DFT results

cubic sodium bismuth disulfide (NaBiS$_2$) (space group Fd$\bar{3}$m) by r2SCAN+rVV10 => calculated smallest direct band-gap energy E$_g$,dir 2.23 eV; vs experimental value: NaBiS2 (alloy, Fm-3m): band gap 1.4 eV (nanostructure, optical absorption)
tetragonal YBiO$_4$ (space group I4$_1$/amd) by HSE06 => calculated smallest direct band-gap energy E$_g$,dir 0.07 eV
rhombohedral YbY$_2$HfSe$_6$ (space group R3), V$_\text{Se}^{0}$ defect by r2SCAN => change in net spin moment caused by a single vacancy 0.00 μ_B
CaPbGeO4 (space group Pnma), (100) surface by PBEsol => E$_{surf}$ 0.35 J/m²
triclinic La$_{16}$Ir$_{15}$SbO$_{48}$ (space group P$\bar{1}$) by r2SCANh => E$_f$ -2.27 eV atom⁻¹
monoclinic Zr$_3$Ru$_2$OsB$_3$(101) surface (space group P2/m) by r2SCAN => E$_{vac}$ − E$_F$ 3.81 eV
cubic Zr$_7$Nb$_2$N$_9$ (space group Fm$\bar{3}$m), ISPIN = 1 by r2SCAN => mass density 7.46 g/cc, cohesion energy 7.08 eV atom⁻¹, density of states at the Fermi level 0.371 per eV per atom
monoclinic Mn$_3$Ni$_9$Cd$_8$In (space group Pm) by r2SCAN => E$_f$ 0.00 eV atom⁻¹
monoclinic CsSrDySe$_3$ (space group P2$_1$/c), As$_\text{Se}$ defect by r2SCAN, against HSE06's band edges (remark: 4f levels left out) => dopant acceptor level above the VBM 1.15 eV, distance of the deepest charge transition level from the closer band edge 1.15 eV
trigonal Cd$_4$Nb$_2$O$_9$ (space group P$\bar{3}$c1) by r2SCAN => G 43 GPa, modulus of elasticity 117 GPa
hexagonal Zr$_{12}$TlInC$_6$Te$_4$ (space group P$\bar{6}$) by r2SCAN => E$_f$ -0.94 eV atom⁻¹
ZrVB4 (space group Pbam), (110) surface by r2SCAN => E$_{vac}$ − E$_F$ 4.56 eV
tetragonal tungstic oxide (WO$_3$) (space group P$\bar{4}$2$_1$m) by r2SCAN+U => volume 14.3 Å³/atom; vs experimental value: WO3 (P21/c): volume 13.24 Å³/atom (diffraction)
orthorhombic Al$_2$HfO$_5$ (space group Cmcm) by r2SCAN => E$_f$ -3.40 eV atom⁻¹
NiAs-type magnesium telluride by HSE06 => calculated smallest direct band-gap energy E$_g$,dir 2.74 eV, calculated E$_g$^SOC 1.24 eV; vs experimental value: MgTe (phase not stated): band gap 3.49 eV; MgTe (zincblende, F-43m): band gap 3.4 eV (direct, low temperature)
rhombohedral ordered CuAl$_5$Te$_{0.25}$S$_{7.75}$ (space group R3m) by derived from HSE06, and from the study of doping limits (r2SCAN+rVV10, against HSE06's band edges) => separation of the n-type and p-type Fermi-level pinning energies 0.78 eV
MgPt3 (space group Pm-3m) by r2SCAN => volume 15.2 Å³/atom; vs experimental value: MgPt3 (P4/mmm): volume 14.00 Å³/atom (diffraction)
monoclinic Mg$_3$FeSi$_4$O$_{12}$ (space group Pm) by r2SCAN+U => volume 8.2 Å³/atom
orthorhombic BaLuAuSe$_3$ (space group Cmcm) by r2SCAN => ion-clamped dielectric constant (r²SCAN) 7.27
tetragonal LiMg$_2$GaTe$_4$ (space group I$\bar{4}$2m) by the study of doping limits (r2SCAN+rVV10, against HSE06's band edges) => p-type dopability limit above the valence band edge 0.77 eV, n-type doping limit below the conduction band minimum 0.96 eV, lower of the n-type and p-type doping limits 0.77 eV
chalcopyrite zinc tin diarsenide (space group I$\bar{4}$2d) by r2SCAN => mass density 5.48 g/cc, energy relative to competing phases -93 meV per atom, cohesion energy 2.88 eV atom⁻¹; vs experimental value: density 5.53 g/cm³ (chalcopyrite, pycnometric)
tetragonal Ru$_4$Ta$_3$O$_{14}$ (space group P4$_2$/mnm) by r2SCAN => volume 11.1 Å³/atom
tetragonal LiCu$_4$Cd$_{10}$Ga$_5$S$_{20}$ (space group I$\bar{4}$) by HSE06 => calculated energy gap 1.94 eV
CaAl (space group Pnma) by r2SCAN with the RPA's correction => mean energy of a vacancy set including the random-phase approximation correction 1.64 eV